## AuNiO2 [P6_3/mmc], on the lattice of AuRhO2
HSE06 hybrid DFT results
lowest Γ-point phonon frequency excluding acoustic modes (imaginary reported as negative): -496.7 1/cm

## ordered Sn0.1Ge0.9 [I-4m2]
r²SCAN+rVV10 results
formation energy from the elements: 0.03 eV atom⁻¹

## LaAu4Zn [F-43m], on the lattice of LaPt4Zn
HISS results
calculated energy band gap: 0.00 eV

## Ca4BiS2I [I4/mmm]
HSE06 hybrid DFT results
calculated energy band gap: 1.80 eV

## SrMgIrGa [R3m]
r²SCAN+SOC results
calculated energy band gap: 0.00 eV

## Y2SiS [P4/mmm], on the lattice of Y2SiSe
DFT (PBEsol) results
remark: without LO-TO splitting
highest phonon wavenumber at q = 0 (without LO–TO splitting): 290 1/cm

## TaNbVN3 [Amm2]
vdW-DF3-opt1 results
mean density of states in a window of roughly ±0.2 eV centred on E_F: 0.143 states/eV per atom

## FeGa2Te4 [P-42m], -3.6% uniaxial strain along [001]
PBEsol+SOC results
remark: not the ground state
calculated energy band gap: 0.00 eV

## CdAu2Sn [Pm]
SevenNet-l3i5 (machine-learned potential) results
remark: doubtful: it relaxed to a cell whose proportions differ from the given one's by over 8%; without LO-TO splitting
highest phonon wavenumber at q = 0 (without LO–TO splitting): 131 1/cm

## Na2YSbSe4 [P2/m]
DFT (PBEsol) results
formation energy from the elements: -1.17 eV atom⁻¹

## W2Mn3CoGa2 [I4mm]
DFT (PBEsol) results
remark: doubtful: the cell and its end members may not have kept one structure
mixing enthalpy with respect to P4/mmm WCo2Ga and P4/mmm WMn2Ga: -4.795 meV per atom

## BaSrSb2O4Cl2 [Amm2]
G0W0+BSE results
electron–hole binding energy of the lowest direct excitonic state: 0.703 eV
n(589 nm) with excitonic effects: 2.066

## MgCdHgZnO4 [Cm]
r2SCAN meta-GGA results
volume per atom: 14.1 A^3/atom

## CdBe2STe2 [C222]
DFT (PBEsol) results
formation energy from the elements: -0.24 eV atom⁻¹

## CoPt2Fe2 [I4mm]
HSE06 hybrid DFT results
mean density of states in a window of roughly ±0.2 eV centred on E_F: 0.276 states/eV per atom
electron spin polarization in an energy window around E_F: -34.76 %
largest atomic spin magnetic moment: 3.522 μB

## Al2S2ClBr [Cm], +1.2% biaxial strain in the (010) plane
HISS results
calculated energy band gap: 5.02 eV

## YNi6P4 [P-6m2]
SevenNet-l3i5 (machine-learned potential) results
c44: 44.41 GPa
ν_H: 0.375
isotropic aggregate V_P: 6.144 km/s
transverse elastic wave velocity in the polycrystal: 2.745 km/s
θ_D from elastic constants: 397.8 K

## sodium hexafluorotitanate [P-31m]
r²SCAN+D3(BJ)-ATM results
static ε_r: 5.8

## Mg4Pt3AuGa2 [C2]
r2SCAN meta-GGA results
mean density of states in a window of roughly ±0.4 eV centred on E_F: 0.298 states/eV per atom

## V2Fe3Al [P4/mmm]
DFT (PBEsol) results
magnetic moment: 0.13 μB/atom

## Na2Ga2S3Se [R3m]
HISS results
calculated energy band gap: 0.00 eV

## BaMgGa3 [I-4m2]
r²SCAN+rVV10 results
formation energy from the elements: -0.46 eV atom⁻¹

## ordered GaAs0.5Sb0.5 [P3m1]
MACE-MPA-0 (machine-learned potential) results
volume per atom: 26.8 A^3/atom

## SrMg2N2 [P-3m1], +1.5% uniaxial strain along [1-100]
DFT (PBEsol) results
volume per atom: 14.3 A^3/atom

## TaCo3Zn2 [P4/mmm]
DFT (PBEsol) results
density ρ: 11.08 g/cm3
mean nearest-neighbour distance: 2.504 Å
unit-cell parameter a: 2.987 Å
cell parameter along the c axis: 8.207 Å
avg. NN distance at the Ta site (8 neighbors): 2.531 Å

## CaPtAl [P-62m]
vdW-DF3-opt1 results
volume per atom: 19.3 A^3/atom
experiment: CaPtAl (Pnma): volume 19.82 Å³/atom (293 K, diffraction)

## MgHfRuPt [F-43m]
BEEF-vdW results
formation energy from the elements: -0.75 eV atom⁻¹

## Zr3Mo3N4 [R32]
DFT (PBEsol) results
compression modulus: 266 GPa

## OsB [I41md]
BEEF-vdW results
calculated energy band gap: 0.00 eV

## calcium cyanamide [R-3m]
MS2 results
calculated energy band gap: 3.71 eV

## SrCaPt2Cd [Imm2]
r²SCAN+SOC results
mean density of states in a window of roughly ±0.2 eV centred on E_F: 0.420 states/eV per atom

## NaPt2Se3 [R-3m]
SCAN results
remark: doubtful: it includes the strain energy of another functional's geometry
formation energy from the elements: -0.69 eV atom⁻¹